Computed values

Q: What does PET-OMAD-S+D3(BJ) (machine-learned potential) give for Te$_{5}$Se (C2)?
A: The ω$_{max}$(Γ) of the simulation cell is 130.4 cm-1.

Q: What does r2SCAN meta-GGA give for a neutral interstitial fluorine atom in NbWTi2O8 (Cm) (36-atom supercell, elemental reference states)?
A: The defect formation enthalpy ΔH$_{f}$ is -1.71 eV.

Q: What does DFT-LDA give for Pt$_{4}$Ag$_{4}$Mg$_{3}$Pb (Pmm2)?
A: The average bond length from Mg to its 16 closest atoms is 3.142 Å.

Q: What does DFT (PBE) give for a $\mathrm{In_{Ge}}$ center in Cd$_{3}$GeS$_{4}$ (R3m) (1-in-4 replacement) (remark: doubtful: it includes the strain energy of another functional's geometry)?
A: The ΔE$_{sub}$ is -0.45 eV.

Q: What does PBE+D3(BJ) give for WMoSe$_{2}$Te$_{2}$ (Pm)?
A: The volume is 22.2 Å^3/atom.

Task: estimate the DFT (PBE) result for a $\mathrm{V_{N}}$ (q = 0) center (site 1 of 2) in beta-trisilicon tetranitride (calculated in a cell of 28 atoms) (remark: doubtful).
Answer: total spin moment per cell 0.999 μ_B

Q: What does PBEsol+D3 give for C substituting for N (site 1 of 4) in In3AlN4 (R3m) (1 in 16)?
A: The calculated E$_{LUMO}$ − E$_{HOMO}$ is 0.000 eV.

Task: estimate the DFT (PBEsol) result for the (010) facet of SnSi$_{3}$ (Fmm2) (9.6 Å film with H-terminated surfaces).
Answer: ionization potential 4.52 eV

Q: What does DFT (PBEsol) give for the (10-11) surface of Pt3Pd2 (R-3m) (4.8 Å film)?
A: The calculated E$_{g}$ is 0.00 eV.

Q: What does DFT (PBE) give for a slab model of the (100) surface of TiNiSi$_{2}$ (roughly 8 angstroms thick, using the ordered phase's crystallographic axes, outermost titanium atoms replaced by zirconium)?
A: The average DOS within approximately ±0.2 eV of the Fermi level is 0.393 states/eV per atom.

Task: estimate the DFT (PBE) result for the (10-10) facet of NbRu$_{3}$Al$_{2}$ (P-3m1) (7.5 Å slab).
Answer: electron work function 4.33 eV

Task: estimate the DFT (PBE) result for the (010) facet of ScIn$_{2}$AlN$_{4}$ (Cm) (5.1 Å slab).
Answer: electron affinity χ 3.86 eV

Q: What does DFT (PBEsol) give for a $\mathrm{V_{Zn}}$ (q = 0) center in AuZn (P6$_{3}$/mmc) (calculated in a cell of 32 atoms)?
A: The average outward breathing displacement of the defect's nearest neighbours is -0.053 Å and the largest host-atom relaxation distance is 0.053 Å.

Task: estimate the DFT (PBEsol) result for the (100) surface of rutile VO2 (P42/mnm) (11.3 Å film).
Answer: γ$_{surf}$ 0.70 J m⁻²

Q: What does DFT (PBEsol) give for the (100) facet of KLaC$_{2}$O$_{6}$ (Pmn2$_{1}$) (7.7 Å slab)?
A: The γ$_{surf}$ is 0.75 J m⁻².

Task: estimate the DFT (PBE) result for a $\mathrm{H_{i}}$ (q = 0) center in Si$_{2}$CO$_{6}$ (C2) (36-atom supercell, elemental reference states) (remark: doubtful: it includes the strain energy of another functional's geometry).
Answer: defect formation enthalpy ΔH$_{f}$ 1.80 eV

Q: What does DFT (PBE) give for CsMoFeP$_{2}$ (I-4m2)?
A: The enthalpy of formation is -0.41 eV atom⁻¹.

Q: What does HSE06 hybrid DFT give for a $\mathrm{Br_{Se}}$ center (next to 3 Zr) in HfZrSe$_{4}$ (P-3m1) (doped with 6.25% bromine and biaxially strained by +1.5% in the (0001) plane) (remark: doubtful)?
A: The total spin moment per cell is 0.500 μ_B and the maximum site-projected spin moment is 0.082 μ_B.

Q: What does DFT (PBE) give for the (110) facet of L10 MnGa (P4/mmm) (11.3 Å slab)?
A: The average DOS within approximately ±0.2 eV of the Fermi level is 0.654 states/eV per atom, the spin polarisation in the vicinity of the Fermi level is -0.62 % and the maximum site-projected spin moment is 3.038 μ_B.

Q: What does HSE06 hybrid DFT give for the (111) facet of cubic diamond (carbon) (16.4 Å film with H-terminated surfaces)?
A: The electron affinity χ is 0.86 eV.

Task: estimate the PET-OMat-S (machine-learned potential) result for PbSi$_{4}$C$_{5}$ (R3m).
Answer: enthalpy of formation 0.25 eV atom⁻¹

Task: estimate the EAM (force field) result for Zr$_{2}$TaAu (Ama2).
Answer: G$_{VRH}$ 32.35 GPa, isotropic Young's modulus in the Voigt–Reuss–Hill (VRH) scheme 89.71 GPa, ω$_{max}$(Γ) of the simulation cell 286.4 cm-1 and mixing enthalpy with respect to Pm-3n Zr$_{3}$Au and Pm-3n Ta$_{3}$Au -50.36 meV/atom

Task: estimate the DFT (PBE) result for a sheet of WS2 (under -2% of biaxial strain in its plane).
Answer: electron affinity χ 3.72 eV

Task: estimate the PBE+D3(BJ) result for PbSnO2 (P4/nmm).
Answer: volume 19.0 Å^3/atom

Q: What does DFT (PBE) give for a nanosheet of HfSSe?
A: The ionization potential is 5.81 eV.

Q: What does MACE-MPA-0 (machine-learned potential) give for the (001) surface of Pt (Fm-3m) (9.9 Å film)?
A: The γ$_{surf}$ is 2.04 J m⁻².
In the lab, Pt (Fm-3m) shows a mean surface energy of 2.28 J/m² (solid at melting point).

Q: What does r²SCAN+D3(BJ) give for Sn$_{2}$SeS$_{3}$ (P-3m1)?
A: The volume is 23.9 Å^3/atom.

Task: estimate the DFT (PBEsol) result for the (0001) facet of C40 tantalum digermanide (9.0 Å slab).
Answer: γ$_{surf}$ 2.06 J m⁻²

Q: What does PBE+D3(BJ) give for a neutral P vacancy (site 1 of 2) in CdP2 (Pna21) (24-atom cell)?
A: The total spin moment per cell is 0.991 μ_B and the maximum site-projected spin moment is 0.156 μ_B.

Task: estimate the PBE+D3(BJ) result for a nanosheet of diantimony trisulfide (P-3m1) (2-layer).
Answer: cleavage energy E$_{cl}$ 0.32 J m⁻²

Q: What does DFT-LDA give for rutile TiO2 (P42/mnm)?
A: The volume is 10.0 Å^3/atom.
When it is measured, the volume is 10.39 Å³/atom (300 K, diffraction).

Task: estimate the DFT-LDA result for a slab model of the (0001) surface of technetium (thickness ≈ 9 Å, Fe substituted for the outermost Tc).
Answer: electron work function 4.82 eV